First-principles data

At the DFT-PBEsol level, BaI2O6 (space group C2/c) shows a formation enthalpy of -1.21 eV/atom. In experiments on BaI2O6 (C2/c), the formation enthalpy is -1027 kJ/mol (compiled standard thermochemical table).
According to vdW-DF-C09, the (101̄1) Ag₄Au surface (space group No. 166) (7.4 Å film) has a density of states within about 0.2 eV of the Fermi energy of 0.267 states/eV per atom.
According to DFT-PBEsol, a neutral missing Sr atom (site 2 of 2) in Ta₂ScSr₃O₉ (space group No. 164) (30-atom cell, from the pure elements) has a defect formation enthalpy ΔH_f of 2.01 eV.
At the DFT-PBEsol level, Sn₂AlPt₉ (space group No. 123) shows a density of states within about 0.4 eV of the Fermi energy of 0.404 states/eV per atom.
According to DFT-PBEsol, a (101̄1)-oriented slab of Sn₄Pd₂Ir (about 11 Å thick (on the ordered crystal's own axes)) has an E_vac − E_F of 4.32 eV.
At the DFT-r2SCAN level, Sn on the Si site (site 2 of 2) in YSi₃ (space group No. 139) (1 in 24) shows a lattice constant a of 7.284 Å, a c of 10.87 Å, a mean dopant–neighbour distance over the 5 closest atoms of 2.736 Å and a relative change in mean atomic volume of 2.147 %.
According to r2SCAN+SOC, the (100) surface of CuAsSe (space group Pnma) (17.4 Å film) (remark: doubtful: it includes the strain energy of another functional's geometry) has a surface energy per unit area of 0.38 J m⁻².
According to v2-sregTM, the (0 1 0) CuP₄ surface (space group No. 14) (4.8 Å film) has an E_vac − E_F of 4.98 eV.
According to WC, the (112̄0) ordered GaP₀.₂As₀.₆Sb₀.₂ surface (space group No. 160) (4.0 Å film) has a theoretical electronic band gap of 1.62 eV.
According to DFT-HSE06, the (0 1 0) Al₂GaAsSb₂ surface (space group No. 8) (6.4 Å film) has an average nearest-neighbor distance ⟨d_NN⟩ of 2.520 Å, a film thickness (nucleus to nucleus) of 4.830 Å and a shortest interatomic distance of 2.423 Å.
According to MACE-MPA-0 (machine-learned potential), Zn₅La₄Ca (space group No. 123) has a Hill-averaged shear modulus G_H of 21.71 GPa, a Young's modulus E in the Hill approximation of 54.92 GPa, an elastic stiffness constant C11 of 57.98 GPa, an elastic stiffness constant C12 of 29.03 GPa, an elastic stiffness constant C13 of 29.04 GPa and an elastic stiffness constant C33 of 60.39 GPa.
At the AM05 level, Zr₂Hf₆CN₇ (space group No. 47) shows a density of states within about 0.4 eV of the Fermi energy of 0.278 states/eV per atom.
At the vdW-DF3-opt2 level, a (100) film of ScAu8Ag2 (about 14 Å thick (on the ordered crystal's own axes)) (remark: doubtful) shows a density of states within about 0.2 eV of the Fermi energy of 0.299 states/eV per atom.
At the r2SCAN+D3(BJ)-ATM level, Br on the S site (site 3 of 5) in Sn₃Zr₂S₅Se₅ (space group No. 156) (1 in 15) (remark: doubtful: the moment doesn't fit the electron count, so bands are partly filled on this k-mesh) shows a net spin magnetization integrated over the cell of 0.622 μ_B and a max. atomic spin moment m_s of 0.115 μ_B.
At the DFT-r2SCAN level, Al₇Ni₄CoPt₂ (space group No. 6) shows a formation enthalpy of -0.76 eV/atom.
According to DFT (LDA), Bi on the Mo site (site 2 of 2) in ReMo₂ZrS₈ (space group No. 25) (1 in 4) (remark: doubtful: it includes the strain energy of another functional's geometry) has a substitutional energy of 4.40 eV.
According to DFT (LDA), a sheet of MnS2 (space group P-3m1) (2 layers) has an E_vac − E_F of 5.90 eV.
According to DFT-HSE06, the (0 1 0) manganese(II) carbonate surface (space group No. 13) (14.3 Å film) (remark: not the ground state) has a theoretical electronic band gap of 4.44 eV.
According to DFT-HSE06, CoSrTeO₅ (space group No. 15) has a lattice constant a of 6.880 Å, a unit cell dimension b of 9.440 Å, a c of 7.448 Å, a mass density of 5.347 g/cc, an average nearest-neighbor distance ⟨d_NN⟩ of 1.993 Å and a β (conventional cell) of 114.6 deg.
According to DFT-HSE06, N on the O site (next to 1 P) in serrabrancaite (H₂MnPO₅) (1 in 20) (remark: not the ground state) has a lattice constant a of 6.762 Å, a unit cell dimension b of 7.590 Å, a c of 7.418 Å, an average distance from the dopant site to its nearest neighbor of 1.588 Å and a relative change in mean atomic volume of -1.705 %.
At the vdW-DF3-opt2 level, Si substituting for Ga in Sc2Pt2Ga (space group Immm) (1 in 6) shows a density of states within about 0.4 eV of the Fermi energy of 0.685 states/eV per atom.
At the DFT-HSE06 level, the (100) surface of FrNaH2 (space group P4/nmm) (13.5 Å film) shows a conduction band minimum below the vacuum level of 0.84 eV.
At the DFT-HSE06 level, the (110) surface of CoPt2Pd (space group P4/mmm) (7.6 Å film) (remark: doubtful: the run may have ended in a false, metastable or unconverged electronic or spin state) shows an E_vac − E_F of 5.02 eV.
At the r2SCAN+rVV10 level, Co8Al7W (space group Cmmm) (middle pair) (remark: doubtful: it includes the strain energy of another functional's geometry) shows an E(pair) − E(isolated defects) of -0.431 eV.
According to HISS, Si on the Ge site in Ru₇Zr₄Ge₆ (space group No. 229) (1 in 12) has a density of states within about 0.4 eV of the Fermi energy of 0.120 states/eV per atom.
At the DFT-PBEsol level, a neutral missing Ni atom in Ni₄HfSi₂ (space group No. 136) (28-atom cell) shows a density of states within about 0.4 eV of the Fermi energy of 0.745 states/eV per atom.
According to N12, the (110) surface of Ta8Co (space group I4/mmm) (13.5 Å film) (remark: doubtful: it includes the strain energy of another functional's geometry) has a surface energy per unit area of 2.82 J m⁻².
According to PBEsol+D3(BJ), the (1 0 1) cadmium(II) oxide surface (space group No. 87) (10.4 Å film) has a conduction band minimum below the vacuum level of 4.87 eV.
At the DFT-HSE06 level, Cd on the Sn site in Sn₃Y₂La₃ (space group No. 193) (1 in 12) (remark: doubtful: it includes the strain energy of another functional's geometry) shows a substitutional energy of 1.89 eV.
At the PBEsol+DMFT level, GaAlAuTi (space group No. 47) shows a max. long-lived d moment (PM state) of 0.169 μ_B, a largest instantaneous d-electron local moment of 1.665 μ_B and a ratio of the quasiparticle effective mass to the band mass of 1.158.
At the DFT-r2SCAN level, the (11-20) surface of HfCu2 (space group P6/mmm) (8.4 Å film) shows a surface energy per unit area of 2.15 J m⁻².
According to r2SCAN-L, Al on the Ga site in GaRu₄Ti₅ (space group No. 123) (1 in 4) has a density of states within about 0.4 eV of the Fermi energy of 0.597 states/eV per atom.